Formula & Space group & System & Method & Remark & Result & lab value \\
\hline
Bi$_2$ScAlO$_6$ & P4/mmm & - & DFT-PBEsol & - & electron effective mass 0.16 electron masses & - \\
LiPd$_7$ & Fm$\bar{3}$m & - & RPBE & - & density of states within about 0.2 eV of the Fermi level 1.569 states/eV per atom & - \\
TaW$_2$Mo$_2$C$_5$ & P3m1 & - & DFT (r2SCAN) & - & lattice constant a 2.934 Å; lattice constant c 28.40 Å; density 12.56 g/cm³; mean distance to the nearest neighbour 2.194 Å; shortest distance from Ta to its first shell of neighbours 2.262 Å; longest distance from Ta to its first shell of neighbours 2.264 Å & - \\
GaAl$_2$N$_3$ & Cm & Cm order with 50% unlike pairs & PBE+D3 & doubtful: it includes the strain energy of another functional's geometry & energy relative to the Cm order with 44% unlike pairs -3.946 meV/atom & - \\
Cd7Se2Te5 & R3m & on the lattice of Hg7Se2Te5 & DFT-PBE & doubtful: the gap is so narrow that the bands may be inverted & electron effective mass 0.04 electron masses & - \\
Lu$_4$PtCd & F$\bar{4}$3m & - & DFT (r2SCAN) & doubtful: it includes the strain energy of another functional's geometry & formation energy -0.7 eV per atom & - \\
α-mercury diiodide & - & - & rev-vdW-DF2 & - & volume 41 Å³ per atom & volume 39.46 Å³/atom (diffraction) \\
YSc$_4$AlN$_6$ & Pm & +3.6% shear strain between [001] and [010] & PET-MAD-S 1.6 (machine-learned potential) & - & energy relative to the unstrained cell 6.371 meV/atom; shear stress 4.998 GPa & - \\
ScGaSb$_2$ & P3m1 & - & PET-OMAD-S (machine-learned potential) & without LO-TO splitting & highest zone-center phonon 240 cm⁻¹ & - \\
B2 AuY & - & - & PW91 & - & density of states within about 0.2 eV of the Fermi level 0.608 states/eV per atom; mean Fermi velocity 6.089 10⁵ m/s & - \\
WMo2 & Fmmm & - & DFT-PBEsol & - & lattice constant a 3.141 Å; lattice constant b 4.444 Å; lattice constant c 13.31 Å; density 13.43 g/cm³; mean distance to the nearest neighbour 2.715 Å; shortest distance from W to its first shell of neighbours 2.721 Å & - \\
germanium(II) sulfide (GeS) & R3m & -1% uniaxial strain along [0001] & DFT-PBEsol & - & volume 19 Å³ per atom & unstrained GeS (Pnma): volume 20.48 Å³/atom (diffraction) \\
ordered Sn$_{0.0625}$Si$_{0.4375}$Ge$_{0.5}$ & Cm & -1.2% biaxial strain in the (100) plane & GFN1-xTB (tight binding) & - & energy relative to the unstrained cell 3.317 meV/atom; mean in-plane stress, positive in tension -1.898 GPa & - \\
In₄S₂SeTe & P3m1 & - & GW (G0W0@PBE) & - & calculated smallest direct gap 0.735 eV & - \\
TaIrO$_4$ & P2$_1$/c & - & DFT-PBE & - & calculated smallest direct gap 0.776 eV & - \\
ordered Si$_{0.5}$Ge$_{0.5}$ & P3m1 & +2% biaxial strain in the (10-10) plane & DFT (r2SCAN) & - & volume 22 Å³ per atom & - \\